{"formula": "xenotime YPO4", "sg": "I41/amd", "xc": "DFT (PBEsol)", "atomic volume [Å3/atom]": 11.9, "measured": "volume 11.90 Å³/atom (diffraction)"}
{"formula": "Ta₂Ag₃W₃", "sg": "No. 166", "xc": "DFT (PBE)", "atomic volume [Å3/atom]": 17.0}
{"formula": "Al₂GaF₉", "sg": "No. 164", "xc": "AM05", "atomic volume [Å3/atom]": 12.3}
{"formula": "ordered Mg₀.₅Zn₀.₅O", "sg": "No. 166", "xc": "MACE-MPA-0+D3(BJ) (machine-learned potential)", "atomic volume [Å3/atom]": 9.7}
{"formula": "Al₃PAsSb", "sg": "No. 8", "xc": "MACE-MPA-0+D3(BJ) (machine-learned potential)", "atomic volume [Å3/atom]": 23.4}
{"formula": "ordered In₁.₅Al₀.₅O₃", "sg": "No. 8", "xc": "DFT (PBEsol)", "atomic volume [Å3/atom]": 12.7}
{"formula": "MnCoPdNi", "sg": "No. 25", "xc": "DFT (PBEsol)", "atomic volume [Å3/atom]": 12.2}
{"formula": "K2InAl", "sg": "I-4m2", "xc": "DFT (PBEsol)", "atomic volume [Å3/atom]": 28.7}
{"formula": "TaMnIrAl", "sg": "F-43m", "xc": "SevenNet-l3i5 (machine-learned potential)", "atomic volume [Å3/atom]": 14.5}
{"formula": "Pb2SnS2Te", "sg": "C2", "xc": "PET-OMat-S (machine-learned potential)", "atomic volume [Å3/atom]": 29.3}
{"formula": "ZrTiGeSi₃", "sg": "No. 5", "xc": "DFT (PBEsol)", "atomic volume [Å3/atom]": 15.5}
{"formula": "BiSc₃SeTe₅", "sg": "No. 8", "xc": "PET-OMAD-S+D3(BJ) (machine-learned potential)", "atomic volume [Å3/atom]": 26.0}
{"formula": "orthorhombic InS", "sg": "Pnnm", "xc": "PET-MAD-S 1.6+D3(BJ) (machine-learned potential)", "atomic volume [Å3/atom]": 23.9, "measured": "volume 23.29 Å³/atom (diffraction)"}
{"formula": "TiSiO₄", "sg": "No. 31", "xc": "rigid-ion Morse (force field)", "atomic volume [Å3/atom]": 9.4}
{"formula": "Ga₂AlBi₃", "sg": "No. 119", "xc": "MACE-MPA-0 (machine-learned potential)", "atomic volume [Å3/atom]": 32.7}
{"formula": "ordered Si₀.₅Ge₀.₅", "sg": "No. 186", "xc": "DFT (r2SCAN)", "atomic volume [Å3/atom]": 21.3}
{"formula": "Ca₂MgPbGe₂", "sg": "No. 115", "xc": "DFT (PBE)", "atomic volume [Å3/atom]": 28.5}
{"formula": "Rb₃AgAu₂C₆N₆", "sg": "No. 2", "xc": "PET-OMat-S (machine-learned potential)", "atomic volume [Å3/atom]": 27.6}
{"formula": "spinel CdIn₂O₄", "sg": "No. 227", "xc": "DFT (PBEsol)", "atomic volume [Å3/atom]": 13.9, "measured": "volume 13.75 Å³/atom (diffraction)"}
{"formula": "β-PbO", "sg": "No. 57", "xc": "DFT-LDA", "atomic volume [Å3/atom]": 18.2, "measured": "volume 19.30 Å³/atom (diffraction)"}
{"formula": "KCl", "xc": "DFT (PBE)", "atomic volume [Å3/atom]": 32.5, "measured": "volume 31.15 Å³/atom (diffraction)"}
{"formula": "antiperovskite Sr3NSb", "sg": "Pm-3m", "xc": "DFT (r2SCAN)", "atomic volume [Å3/atom]": 28.0}
{"formula": "K2TaNbO6", "sg": "I4mm", "xc": "SevenNet-l3i5 (machine-learned potential)", "atomic volume [Å3/atom]": 13.4}
{"formula": "Li2TaNbO6", "sg": "R-3", "xc": "DFT (PBEsol)", "atomic volume [Å3/atom]": 10.6}